TiSi2O6 (space group C2), +1% biaxial strain in the (100) plane by HSE06+D3(BJ)-ATM -> calculated electronic band gap 6.1 eV
MgZnO2 (space group P3m1, no. 156) by r2SCAN meta-GGA -> cell length a 3.261 Å, unit-cell parameter c 5.128 Å, volumetric mass density 4.278 g/cm3, average distance from each atom to its closest neighbor 1.971 Å
AgZr2 (space group I4/mmm, no. 139), in the CuZr2 lattice by PET-OMat-S (machine-learned potential) (remark: without LO-TO splitting) -> highest Γ-point phonon frequency 233 cm⁻¹
Sn2GeSi (space group Pmm2, no. 25) by DFT (PBE) -> electronic DOS in a window of about ±0.2 eV centered on the Fermi energy 0.061 states/eV per atom
La3AlB (space group Pm-3m, no. 221), in the La3AlC lattice by PW91 -> electronic DOS in a window of about ±0.2 eV centered on the Fermi energy 0.973 states/eV per atom
Sc2NBr3 (space group Ibam, no. 72), 3 GPa by r2SCAN meta-GGA -> cell length a 6.576 Å, unit-cell edge length b 12.39 Å, unit-cell parameter c 6.002 Å, volumetric mass density 4.667 g/cm3, average distance from each atom to its closest neighbor 2.423 Å, ⟨d⟩ from the Sc site to its 2 NNs 2.116 Å
Al5BN6 (space group P3m1, no. 156) by DFT (PBEsol) -> calculated electronic band gap 4.1 eV
BaSrRu2O6 (space group Amm2, no. 38), +1% [100] uniaxial strain by MACE-MPA-0 (machine-learned potential) -> volume 13 Å³ per atom
Co2OSeI2 (space group P4mm, no. 99) by DFT (PBE) (remark: doubtful) -> electronic DOS in a window of about ±0.2 eV centered on the Fermi energy 0.989 states/eV per atom
InAlP2 (space group R3m, no. 160), (0001)-plane biaxial strain: +2% by DFT (PBE) -> cell length a 4.131 Å, unit-cell parameter c 78.76 Å, volumetric mass density 3.489 g/cm3, average distance from each atom to its closest neighbor 2.458 Å, shortest bond length from In to its first coordination sphere 2.551 Å, longest In bond length in the first coordination shell 2.588 Å
marcasite FeS2 by r2SCAN meta-GGA (remark: doubtful) -> average electron effective mass 1.59 m₀
InGa2Al2P5 (space group R3m, no. 160), (11-20)-plane biaxial strain: -3% by DFT (PBEsol) -> lattice strain Δd/d0 of the (11-20) planes 2.165 %
NiO8Cl2, free-standing 2D crystal, biaxial strain ε∥ = -0.5% by DFT (PBEsol) -> average distance from each atom to its closest neighbor 1.510 Å, geometric thickness (center to center of the outermost atoms) 6.333 Å, shortest bond length from Ni to its first coordination sphere 2.027 Å, longest Ni bond length in the first coordination shell 2.027 Å
Pb2HfSnO6 (space group P4/mmm, no. 123), 4 GPa by SevenNet-l3i5 (machine-learned potential) -> volume 14 Å³ per atom
TaWC (space group P3m1, no. 156) by DFT (PBEsol) -> elastic-constant Debye temperature TD 463.8 K
SnHg2S3 (space group Immm, no. 71) by PET-MAD-S 1.6 (machine-learned potential) (remark: without LO-TO splitting) -> highest Γ-point phonon frequency 227 cm⁻¹
GaAl4Sb5 (space group Imm2), +0.75% biaxial strain in the (100) plane by HSE06@PBE (remark: doubtful: the k-mesh, or the interpolation on it, may be too coarse) -> calculated electronic band gap 1.5 eV [observed: Al0.8Ga0.2Sb (alloy, F-43m): band gap 1.49 eV (300 K, cast ingot, p-type 8.6e17 to 2.8e18 cm-3, optical)]
Li2AgHF2 (space group P-3m1, no. 164), (0001)-plane biaxial strain: -3% by WC -> volume 10 Å³ per atom
GaSb (space group Fm-3m, no. 225) by rev-vdW-DF2 -> electronic DOS in a window of about ±0.2 eV centered on the Fermi energy 0.590 states/eV per atom, mean magnitude of the group velocity on the Fermi surface 11.39 10⁵ m/s, energy difference ΔE with respect to the P4/nmm phase -92.04 meV atom⁻¹
BaLu2Ta (space group P-6m2) by PET-MAD-S 1.6 (machine-learned potential) (remark: without LO-TO splitting) -> highest Γ-point phonon frequency 144 cm⁻¹
CaHg2P2 (space group I4/mmm, no. 139) by PBE+D3(BJ) -> ΔEf -0.3 eV per atom
CdSnMgO3 (space group Pmm2) by DFT-LDA -> average electron effective mass 0.35 m₀
WSe3 (space group P2_1/c, no. 14) by DFT (PBEsol) -> volumetric mass density 7.750 g/cm3, average distance from each atom to its closest neighbor 2.399 Å, cell length a 6.270 Å, unit-cell edge length b 6.191 Å, unit-cell parameter c 9.342 Å, lattice parameter β (conventional cell) 96.10 deg
WMoSe4 (space group P-6m2, no. 187) by optB88-vdW -> calculated Eg (direct) 1.205 eV [observed: WMoSe4 (alloy, P63/mmc): smallest direct gap 1.6 eV (80 K, reflectance)]